Computed values

1. Al2GaB2P5 (Cm): DFT-r2SCAN (remark: without LO-TO splitting) top optical phonon 687 cm-1
2. Pb5C2Ge3 (Cm): SOGGA volume 25.3 Å³/atom
3. NbAl2 (P2/m): DFT-r2SCAN volume 16.5 Å³/atom
4. chalcostibite CuSbS2 (Pnma), -1.5% uniaxial strain along [100]: DFT-PBEsol volume 19.8 Å³/atom; vs measured: unstrained CuSbS2 (Pnma): volume = 20.70 Å³/atom (diffraction)